{"formula": "HfV3In2C2", "sg": "P3m1, no. 156", "xc": "r²SCAN", "volume [A^3/atom]": 14.3}
{"formula": "WAu4", "sg": "I4/m", "case": "-1% uniaxial strain along [100]", "xc": "r²SCAN", "calculated energy band gap [eV]": 0.00}
{"formula": "C14H4S12", "sg": "P-1, no. 2", "case": "under an applied pressure of 6 GPa", "xc": "HISS", "calculated energy band gap [eV]": 1.81}
{"formula": "TaW2SiMo2", "sg": "I4/mmm, no. 139", "xc": "PBEsol", "volume [A^3/atom]": 15.3}
{"formula": "Mg2GaAl3O8", "sg": "R3m", "xc": "evGW0@r2SCAN", "calculated energy band gap [eV]": 6.86}
{"formula": "Cs2MnF4", "sg": "I4/mmm", "xc": "LMBJ", "remark": "not the ground state", "hole effective mass (harmonic mean over directions) [m_0]": 1.681, "maximum spin magnetic moment on a single atom [Bohr magnetons]": 4.648}
{"formula": "Mg2CdSe2Te", "sg": "Cmc2_1, no. 36", "xc": "PET-MAD-S 1.6 (machine-learned potential)", "G_VRH [GPa]": 15.93, "modulus of elasticity (Hill average) [GPa]": 42.65, "Voigt-Reuss-Hill Poisson ratio ν_VRH": 0.339, "polycrystalline longitudinal elastic wave velocity v_l [km/s]": 3.933, "aggregate shear-wave velocity V_S [km/s]": 1.942, "θ_D from elastic constants [K]": 210.6}
{"formula": "Pb2ZnO3", "sg": "P-3m1, no. 164", "xc": "HSE06", "calculated minimum direct energy gap [eV]": 1.050, "hole effective mass (harmonic mean over directions) [m_0]": 0.333}
{"formula": "TiPtAl2", "sg": "P4/mmm", "xc": "r2SCAN+rVV10", "density of states N(E) averaged over approximately E_F ± 0.2 eV [states/eV per atom]": 0.337, "mean Fermi velocity ⟨v_F⟩ [10⁵ m/s]": 4.411}
{"formula": "Mn3Fe2Pt", "sg": "P3m1, no. 156", "xc": "PBEsol", "remark": "not the ground state; doubtful; without LO-TO splitting", "maximum zone-center phonon frequency (no LO-TO splitting) [cm^-1]": 293}
{"formula": "Sn2ZrS4Se2", "sg": "C2/m", "xc": "HSE06+D3(BJ)", "calculated energy band gap [eV]": 1.02}
{"formula": "FeSi-type RuGe", "case": "ε_[001] = -0.75%, uniaxial", "xc": "HSE06", "remark": "doubtful", "calculated minimum direct energy gap [eV]": 0.645, "measured": "unstrained RuGe (B20 cubic, P213): band gap 0.15 eV (ceramic, electrical resistivity)"}
{"formula": "CaCuSbTe3", "sg": "P2_1/m, no. 11", "xc": "SG4", "remark": "doubtful", "hole effective mass (harmonic mean over directions) [m_0]": 0.593}
{"formula": "W5Cr4", "sg": "I4/mmm, no. 139", "xc": "SevenNet-0 (machine-learned potential)", "G_VRH [GPa]": 38.21, "modulus of elasticity (Hill average) [GPa]": 109.2, "single-crystal elastic constant C11 [GPa]": 309.2, "single-crystal elastic constant C12 [GPa]": 232.7, "single-crystal elastic constant C13 [GPa]": 226.0, "single-crystal elastic constant C33 [GPa]": 303.0}
{"formula": "VRe", "sg": "Pm-3m, no. 221", "xc": "RPA@r2SCAN", "energy difference ΔE with respect to the Imma phase [meV/atom]": -46.86}
{"formula": "TiZr3S4Se4", "sg": "P3m1, no. 156", "case": "uniaxially strained by +1% along [1-100], zero transverse strain", "xc": "HSEsol", "calculated minimum direct energy gap [eV]": 0.991}
{"formula": "Zr3Ge4", "sg": "Cmcm", "case": "+2% biaxial strain in the (100) plane", "xc": "PET-MAD-S 1.6 (machine-learned potential)", "volume [A^3/atom]": 19.2}
{"formula": "Ti4PbC2Se", "sg": "P-6m2, no. 187", "xc": "TM", "remark": "doubtful: it includes the strain energy of another functional's geometry", "ΔE_f [eV/atom]": -0.93}
{"formula": "Ba3GeAlSn2", "sg": "Imm2, no. 44", "case": "ε_[100] = -3%, uniaxial", "xc": "HISS", "volume [A^3/atom]": 34.2}
{"formula": "Ti2NbB4", "sg": "Immm, no. 71", "xc": "MS0", "density of states N(E) averaged over approximately E_F ± 0.2 eV [states/eV per atom]": 0.276}
{"formula": "La3Ru2Si3", "sg": "C2/m, no. 12", "xc": "r²SCAN", "crystallographic density D_x [g/cc]": 6.259, "mean NN distance [Å]": 2.673, "cell parameter a [Å]": 16.25, "unit-cell parameter b [Å]": 4.408, "c-axis length [Å]": 5.315, "angle β between the conventional lattice vectors a and c [degrees]": 101.5}
{"formula": "HfVSn2S8", "sg": "P3m1, no. 156", "case": "antiferromagnetic order between adjacent (0001) planes", "xc": "HSE06+D3(BJ)", "remark": "doubtful", "calculated energy band gap [eV]": 0.33}
{"formula": "D022 niobium trialuminide", "sg": "I4/mmm, no. 139", "case": "+2.25% shear, axes [100] and [001]", "xc": "r²SCAN", "mean NN distance [Å]": 2.709, "shortest bond length from Al to its first coordination sphere [Å]": 2.706, "longest Al bond length in the first coordination shell [Å]": 2.911}
{"formula": "RhNi3", "sg": "Pmmn, no. 59", "xc": "MACE-MPA-0 (machine-learned potential)", "compression modulus [GPa]": 207}